Calculated properties

At the revPBE level, L10 PtZn (+1% biaxial strain parallel to (001)) shows a density of states within about 0.2 eV of the Fermi energy of 0.207 states/eV per atom and a ⟨vF⟩ of 11.29 10⁵ m/s. According to r2SCAN, MnAgAl2 in P4/mmm (on the lattice of MnNiAl2) has a density of states within about 0.2 eV of the Fermi energy of 0.392 states/eV per atom, a ⟨vF⟩ of 4.249 10⁵ m/s, a spin polarisation near the Fermi level of -57.01 % and a largest on-site spin moment of 1.558 μB. At the PBEsol level, Pd2GeSi in P21, no. 4 (-1.2% biaxial strain parallel to (001)) shows a density of states within about 0.2 eV of the Fermi energy of 0.289 states/eV per atom, a strain energy of 1.473 meV atom⁻¹ and an average in-plane stress (tensile positive) of -1.079 GPa. According to LDA, C49-titanium disilicide ([100], [010] shear strain component = +4.5%) has a density of states within about 0.2 eV of the Fermi energy of 0.260 states/eV per atom, a strain energy of 10.84 meV atom⁻¹ and a shear component of the stress tensor of 5.635 GPa. At the PBE+D3(BJ) level, HfCl3 (hafnium trichloride) in P63/mcm, no. 193 (under 0.5 GPa pressure) (remark: doubtful) shows a density of states within about 0.2 eV of the Fermi energy of 0.363 states/eV per atom. According to PBEsol, SrGa2 in P6/mmm (-3% uniaxial strain along [1-100]) has a density of states within about 0.2 eV of the Fermi energy of 0.428 states/eV per atom, a ⟨vF⟩ of 5.744 10⁵ m/s and a σ_uniaxial (tensile > 0) of -3.726 GPa. At the WC level, Mo3Al in Fm-3m, no. 225 shows a density of states within about 0.2 eV of the Fermi energy of 0.817 states/eV per atom and a ⟨vF⟩ of 4.567 10⁵ m/s. According to LDA, TaCr2 in Fd-3m, no. 227 has a density of states within about 0.2 eV of the Fermi energy of 1.014 states/eV per atom. At the LDA (VWN) level, Fe6AgNi in P-6m2 shows a density of states within about 0.2 eV of the Fermi energy of 1.583 states/eV per atom, a spin polarisation near the Fermi level of 25.13 % and a largest on-site spin moment of 1.531 μB. According to PBEsol, Nb7V in P2/m, no. 10 (uniaxial [010] strain of +0.8%) has a density of states within about 0.2 eV of the Fermi energy of 1.492 states/eV per atom, a strain energy of 0.262 meV atom⁻¹ and a σ_uniaxial (tensile > 0) of 0.446 GPa. According to PBEsol, costibite (cobalt antimony sulfide) (under 2.5 GPa pressure) has a density of states within about 0.2 eV of the Fermi energy of 0.167 states/eV per atom. At the LDA level, Ni2TlAl in P4/mmm, no. 123 shows a density of states within about 0.2 eV of the Fermi energy of 0.447 states/eV per atom and a ⟨vF⟩ of 6.754 10⁵ m/s. According to TPSS, CoPtPAs in Pmm2, no. 25 (in the unit cell of CoNiPAs) has a density of states within about 0.2 eV of the Fermi energy of 0.487 states/eV per atom. According to rev-vdW-DF2, NbSiCSn in R3m has a density of states within about 0.2 eV of the Fermi energy of 0.699 states/eV per atom. According to WC, LaCo2P2 in I4/mmm (on the lattice of LaCo2B2) has a density of states within about 0.2 eV of the Fermi energy of 0.860 states/eV per atom and a largest on-site spin moment of 0.000 μB. Experimentally, unstrained LaCo2P2 (tetragonal ThCr2Si2-type, I4/mmm) has an ordered moment of 0.44 μB (for Co, neutron powder diffraction). At the LDA level, NiSi2 in Fm-3m (+3% uniaxial strain along [001]) shows a density of states within about 0.2 eV of the Fermi energy of 0.291 states/eV per atom, a ⟨vF⟩ of 6.601 10⁵ m/s, a strain energy of 3.061 meV atom⁻¹ and a σ_uniaxial (tensile > 0) of 2.866 GPa. At the rev-vdW-DF2 level, ScBSb2 in Pmma shows a density of states within about 0.2 eV of the Fermi energy of 0.811 states/eV per atom. At the PBEsol level, SiIn in P63mc, no. 186 shows a density of states within about 0.2 eV of the Fermi energy of 0.444 states/eV per atom, a ⟨vF⟩ of 8.236 10⁵ m/s and an energy per atom referenced to the I-4m2 structure of 119.1 meV atom⁻¹. According to r2SCAN, eta-AuSn4 in Ccce, no. 68 (remark: doubtful) has a density of states within about 0.2 eV of the Fermi energy of 0.429 states/eV per atom. At the PBEsol level, CoNi6Cu in P4/mmm, no. 123 (uniaxial [001] strain of -1.6%) shows a density of states within about 0.2 eV of the Fermi energy of 1.174 states/eV per atom, a spin polarisation near the Fermi level of -71.73 %, a largest on-site spin moment of 1.824 μB and a strain energy of 1.749 meV atom⁻¹. According to r2SCAN+rVV10, CoAgGe2 in Pmn21, no. 31 (under 4.5 GPa pressure) has a density of states within about 0.2 eV of the Fermi energy of 0.353 states/eV per atom. At the r2SCAN+rVV10 level, Pd3Pt3GeSi2 in P-6, no. 174 (in the unit cell of Pd3Ni3GeSi2) shows a density of states within about 0.2 eV of the Fermi energy of 0.152 states/eV per atom. According to PBE+D3(BJ), SiPbN2F2 in Cmmm (remark: doubtful) has a density of states within about 0.2 eV of the Fermi energy of 0.395 states/eV per atom. According to r2SCAN+rVV10, Ta2W3CN4 in Cm, no. 8 has a density of states within about 0.2 eV of the Fermi energy of 0.340 states/eV per atom.